Computed values

Q: What does PBEsol give for ordered Pd4Te0.5S0.5 in P-4?
A: The volume is 15.5 Å³ per atom.

In experiments on unstrained Nb (Im-3m), the volume is 17.98 Å³/atom (diffraction).
Task: estimate the r²SCAN result for bcc niobium (uniaxial [001] strain of -1.5%).
Answer: volume 17.9 Å³ per atom

Q: What does HSE06 give for B2PAs in P-4m2 (+1.5% equibiaxial strain in (100))?
A: The volume is 12.9 Å³ per atom.

Task: estimate the SevenNet-0 (machine-learned potential) result for Sn4S2SeTe in I-4m2 (P = 1.5 GPa).
Answer: volume 26.8 Å³ per atom

Q: What does PET-OMat-S (machine-learned potential) give for MgTaN2 in I4_1/amd?
A: The volume is 10.3 Å³ per atom.

Q: What does PBEsol+D3 give for AgIn2AsS2 in I-4m2 (P = 2 GPa)?
A: The volume is 24.4 Å³ per atom.

Q: What does r2SCAN-L give for YZnCuSi2 in I-4m2?
A: The volume is 16.4 Å³ per atom.

Q: What does PBEsol give for Pt2Pd3 in I4/mmm (+0.5% biaxial strain in the (110) plane)?
A: The volume is 14.7 Å³ per atom.

When BaAl2O4 (P6322) is measured, the volume is 14.82 Å³/atom (diffraction).
Task: estimate the r²SCAN result for BaAl2O4 in P6322.
Answer: volume 14.9 Å³ per atom

In the lab, unstrained ZnO (P63mc) shows a volume of 11.90 Å³/atom (298 K, diffraction).
Q: What does Tersoff (force field) give for B4 zinc oxide (+0.8% equibiaxial strain in (10-10))?
A: The volume is 11.9 Å³ per atom.

Task: estimate the PBEsol result for Mo2Ru3Al in P4/mmm.
Answer: volume 14.0 Å³ per atom

Task: estimate the r²SCAN result for Cd2VO4 in C2/m.
Answer: volume 13.2 Å³ per atom